Calculated properties

Compound; Symmetry; System; Theory; Remark; Result; expt.
GaAl4P5; I-4; point defect Se_P (next to 4 Al), 1 out of 15; vdW-DF-cx; doubtful: it includes the strain energy of another functional's geometry; substitution energy 0.53 eV; -
LiAgIn2Te4; I-4; point defect Na_Li, 1 out of 4; DFT-PBEsol; -; "lattice constant a 6.492 Å; lattice constant c 12.67 Å; mean distance from the doped site to its 4 nearest neighbours 2.938 Å; change in volume per atom 2.013 %"; -
HfGeO4; Cmmm; -; DFT (r2SCAN); -; formation energy -2.71 eV/atom; -
BeZn5O6; P31m; -; DFT-PBE; -; bulk modulus 139 GPa; -
alpha-Sr2CrO4; -; -; PBEsol+U; -; "density of states within about 0.2 eV of the Fermi level 0.296 states/eV per atom; spin polarisation near the Fermi level 99.88 %; largest spin moment on one atom 2.069 μB"; -
B2S2Te; I41md; point defect Sn_B, 1 out of 12; PBE+D3(BJ); doubtful: the moment doesn't fit the electron count, so bands are partly filled on this k-mesh; "net spin moment of the cell 0.853 μB; largest spin moment on one atom 0.111 μB"; -
YAgSe2; P3m1; (11-20) surface, 4.1 Å film; DFT (LDA); -; surface energy 0.55 J/m2; -
As2Te3; -; point defect Si_As (6-fold site) in a sheet, 1 out of 12; DFT-PBEsol; -; "lattice constant a 3.956 Å; lattice constant b 9.899 Å; height between the outermost atoms 6.042 Å; mean distance from the doped site to its 6 nearest neighbours 2.747 Å; change in area per atom -1.634 %"; -
MgPbSeTe; R3m; -; DFT (LDA); -; volume 26.6 Å³/atom; -
Al2TaNbO8; Cm; neutral point defect V_Al (site 1 of 2), 36-atom simulation cell; DFT-PBE; -; "net spin moment of the cell 2.997 μB; largest spin moment on one atom 0.443 μB"; -
MoCo2B4; Immm; -; DFT-PBEsol; -; "lattice constant a 3.007 Å; lattice constant b 3.034 Å; lattice constant c 12.37 Å; density 7.568 g/cm³; mean distance to the nearest neighbour 1.926 Å; shortest distance between two atoms 1.783 Å"; a = 3.018, b = 3.079, c = 12.57 Å (diffraction, on the paper's own axes)
SnSSe; P21/m; point defect Al_Sn, x_Al = 12.5%; r2SCAN+D3(BJ); -; "calculated widest gap near the Fermi level 1.004 eV; calculated gap between filled and empty levels 0.000 eV"; SnSSe (alloy, P-3m1): band gap 1.59 eV (nanostructure, diffuse reflectance)
zinc-blende GaBi; F-43m; point defect Se_Bi, x_Se = 12.5%; DFT-PBE; -; density of states within about 0.4 eV of the Fermi level 0.204 states/eV per atom; -
MgZn4SSe4; R3m; -; DFT-PBE; -; volume 23.4 Å³/atom; -
In2Te3; R-3m; point defect As_Te (6-fold site), 1 out of 21; DFT (LDA); -; density of states within about 0.4 eV of the Fermi level 0.373 states/eV per atom; -
CdZnTe2; P3m1; -; DFT-PBE; -; formation energy -0.35 eV/atom; -
D019 Ti3Al (0001); -; 11.5-Å-thick slab; DFT (LDA); -; work function 4.42 eV; -
PtNiGeSi (010); P21/m; 3.5-Å-thick slab; DFT (r2SCAN); -; work function 4.71 eV; -
TaVNb2Se10; Pm; -; DFT-PBEsol; -; formation energy -0.34 eV/atom; -
Al2PAs (110); Pmn21; 3.4-Å-thick slab; PW91; -; electron affinity 3.10 eV; -
NbWSe2Te2; P3m1; -; DFT (r2SCAN); doubtful: the average over energy may be far from the value at the Fermi level itself, and can even change the other way; density of states within about 0.4 eV of the Fermi level 0.421 states/eV per atom; -
Hg2SSe; P3m1; -; DFT-PBE; -; volume 28.9 Å³/atom; -
YSi2TaO8; I-4m2; neutral O vacancy (site 1 of 2), 36-atom cell, from the pure elements; DFT-PBE; doubtful: it includes the strain energy of another functional's geometry; formation energy 5.40 eV; -
θ-Al2Cu; I4/mcm; -; SCAN; -; density of states within about 0.4 eV of the Fermi level 0.334 states/eV per atom; -
AlCu (001); Pmmn; 20.7-Å-thick slab; PBE+D3(BJ); doubtful: it includes the strain energy of another functional's geometry; surface energy 1.88 J/m2; -
BeAlB; F-43m; (110) surface, 5.2 Å film; DFT-PBEsol; -; surface energy 2.01 J/m2; -
MnSn2 (101); I4/mcm; 8.2-Å-thick slab; DFT (r2SCAN); doubtful; work function 4.33 eV; -
Ga2PAs; P3m1; (11-20) surface, 7.8 Å film; DFT (LDA); -; calculated band gap 1.51 eV; bulk Ga2PAs (alloy, F-43m): band gap 2.0 eV (300 K)
In2CS (11-20); P3m1; 7.6-Å-thick slab; DFT-PBEsol; -; calculated smallest direct gap 0.564 eV; -
InGa2AsSb2 (11-20); P3m1; 8.8-Å-thick slab; r2SCAN+D4; -; ionization energy 4.92 eV; -
ZrTiTe4; P2/m; -; DFT-PBE; -; density of states within about 0.4 eV of the Fermi level 0.430 states/eV per atom; -
2H-SiC (10-10); P63mc; film thickness: 5.3 Å, termination: H; PBE+D3; -; calculated band gap 3.45 eV; bulk SiC (2H, P63mc): band gap 3.2 eV